| Formula | Symmetry | Case | measured | Method | Remark | Result |
|---|---|---|---|---|---|---|
| perovskite TiFeO3 | Pnma | - | TiFeO3 (ilmenite, R-3): formation enthalpy = -288.5 kcal/mol | PBEsol | not the ground state | formation enthalpy -2.2 eV atom⁻¹ |
| monoclinic SnGeSi2O8 | C2 | -0.8% uniaxial strain along [100] | - | PBE+D3(BJ) | - | electron band mass 0.56 m₀ |
| ZnBi2SnO6 | R3 | - | - | MACE-MPA-0 (machine-learned potential) | - | Hill shear modulus 16.13 GPa; Hill-averaged Young's modulus 45.32 GPa; C11 160.9 GPa; C12 100.3 GPa; C13 32.43 GPa; C33 106.6 GPa |
| MnGa4 | Im-3m | +3.6% biaxial strain in the (001) plane | - | PBEsol | - | theoretical density 6.274 g/cm3; average nearest-neighbor distance 2.432 angstrom; shortest Mn–X distance (X in the first shell) 2.432 angstrom; maximum distance from Mn to its first-shell neighbors 2.432 angstrom; (001) out-of-plane strain -2.032 % |
| rhombohedral Li2FeCoO4 | R-3m | - | - | AM05 | doubtful: it includes the strain energy of another functional's geometry | formation enthalpy -1.6 eV atom⁻¹ |
| TiNiGe | Pnma | - | a = 6.244, b = 3.747, c = 7.147 Å (powder, experimental cell quoted from ICSD 53862, on the paper's own axes), density = 7.11 g/cm³ (NiTiSi type, 293 K, X-ray density, X-ray diffraction) | PBEsol | - | unit cell dimension a 6.179 angstrom; b 3.712 angstrom; lattice constant c 7.075 angstrom; theoretical density 7.336 g/cm3; average nearest-neighbor distance 2.425 angstrom; shortest Ni–X distance (X in the first shell) 2.343 angstrom |
| tetragonal Ti2AgAl | P4/mmm | on the lattice of Ti2RuAl | - | PBE | - | D(E) averaged from about 0.2 eV below to about 0.2 eV above EF 1.158 states/eV per atom; avg. Fermi velocity vF 1.754 10⁵ m/s; Drude plasma energy ħω_p averaged over directions 2.875 eV; ab-plane unscreened plasma frequency 3.143 eV; c-axis Drude plasma frequency 2.246 eV; product of resistivity and electron mean free path, averaged over directions 13.17 10⁻¹⁶ Ω m² |
| rhombohedral LiSbO2 | R-3m | - | - | PBE0@PBE | - | calculated electronic band gap 2.1 eV |
| tetragonal Ba2ZrTiO6 | P4/mmm | +2% uniaxial strain along [001] | - | PBE | - | calculated Eg (direct) 2.243 eV |
| monoclinic Hf2VN3 | P2/m | +2.4% biaxial strain in the (001) plane, other dimensions held | - | PBEsol | - | average nearest-neighbor distance 2.177 angstrom; shortest Hf–X distance (X in the first shell) 2.129 angstrom; maximum distance from Hf to its first-shell neighbors 2.324 angstrom |
| orthorhombic MgZn3Te4 | Amm2 | +0.75% biaxial strain in the (001) plane | - | PBEsol | - | strain energy 0.398 meV atom⁻¹; average in-plane stress (tensile positive) 0.472 GPa |
| alpha-GaPO4 | P3121 | -0.75% biaxial strain in the (0001) plane | unstrained GaPO4 (P3121): a = 4.9, c = 11.05 Å (single crystal); unstrained GaPO4 (trigonal, P3121): density = 3.567 g/cm³ | PBE | - | unit cell dimension a 4.972 angstrom; lattice constant c 11.30 angstrom; theoretical density 3.391 g/cm3; average nearest-neighbor distance 1.596 angstrom; shortest P–X distance (X in the first shell) 1.547 angstrom; maximum distance from P to its first-shell neighbors 1.547 angstrom |
| monoclinic AuCu3In4 | P2/m | - | - | PET-OMAD-S (machine-learned potential) | without LO-TO splitting | ω_max(Γ) 243 1/cm |
| monoclinic Al5InGa2Sb2As6 | Pm | +1% uniaxial strain along [010] | - | PBEsol | - | electron band mass 0.07 m₀ |
| ZrHfO4 | I-4m2 | - | - | PBEsol | - | volume per atom 14 A^3/atom |
| MnNiAs2 | P-3m1 | -3.6% biaxial strain in the (0001) plane | - | PBE | not the ground state | volume per atom 14 A^3/atom |
| orthorhombic Fe3CoPdNi | Amm2 | +0.75% uniaxial strain along [001] | - | PBEsol | - | D(E) averaged from about 0.2 eV below to about 0.2 eV above EF 0.855 states/eV per atom; spin polarisation near the Fermi level -54.27 %; largest local spin magnetic moment μ_spin 2.773 Bohr magnetons; strain energy 0.260 meV atom⁻¹; longitudinal stress in uniaxial tension (+) or compression (−) 0.896 GPa |
| monoclinic HfGe2SiO8 | C2 | - | - | PBEsol | doubtful | harmonic mean of the directional hole effective masses 4.149 m₀ |
| monoclinic Ti2SiO6 | C2 | -3% uniaxial strain along [001] | - | rigid-ion Morse (force field) | - | volume per atom 16 A^3/atom |
| HfOs | Pm-3m | - | volume = 16.99 Å³/atom (diffraction) | SCAN | - | volume per atom 17 A^3/atom |
| tetragonal KLaRu2Se6 | P4/mmm | - | - | PBE | - | unit cell dimension a 4.881 angstrom; lattice constant c 10.17 angstrom; theoretical density 5.854 g/cm3; average nearest-neighbor distance 2.651 angstrom |
| rhombohedral PbSnPBi | R3m | - | - | PBE | - | formation enthalpy 0.2 eV atom⁻¹ |
| skutterudite CoP3 | - | -0.75% biaxial strain in the (111) plane | unstrained CoP3 (skutterudite, Im-3): band gap = 0.43 eV (298 K) | PBEsol | - | calculated electronic band gap 0.0 eV |
| orthorhombic KLiTa2O6 | Pmm2 | - | - | MACE-MPA-0 (machine-learned potential) | - | Hill shear modulus 77.99 GPa; Hill-averaged Young's modulus 197.1 GPa; ν_VRH 0.264; longitudinal acoustic velocity (polycrystalline average) 6.145 km/s; vt (polycrystal) 3.481 km/s; θD^el 490.1 K |
| trigonal Sn2GeSi | P3m1 | at 4.5 GPa | - | PBEsol0 | - | calculated Eg (direct) 1.042 eV |
| monoclinic TaVS5 | Pm | - | - | PET-MAD-S 1.6 (machine-learned potential) | without LO-TO splitting | ω_max(Γ) 410 1/cm |
| CuAu-ordered GaAlN2 | - | -1.5% uniaxial strain along [001] | - | revTPSS | - | volume per atom 11 A^3/atom |
| TiNb3CN3 | P4/mmm | +2% biaxial strain in the (001) plane | - | PBEsol | doubtful | strain energy 15.29 meV atom⁻¹ |
| tetragonal SnSi3 | P-4m2 | on the lattice of GeSi3 | - | GFN1-xTB (tight binding) | - | C11 154.8 GPa; C12 80.38 GPa; C13 99.86 GPa; C33 141.4 GPa; C44 -19.96 GPa |
| hexagonal BaTiS3 | P63/mmc | - | volume = 22.92 Å³/atom (diffraction) | PET-OMat-S (machine-learned potential) | - | volume per atom 23 A^3/atom |
| NiInSn | Amm2 | - | - | PBE | doubtful: it includes the strain energy of another functional's geometry | formation enthalpy 0.0 eV atom⁻¹ |
| trigonal Ga4P3As | P3m1 | - | - | PBE | - | unit cell dimension a 3.925 angstrom; lattice constant c 12.93 angstrom; theoretical density 4.300 g/cm3; average nearest-neighbor distance 2.401 angstrom |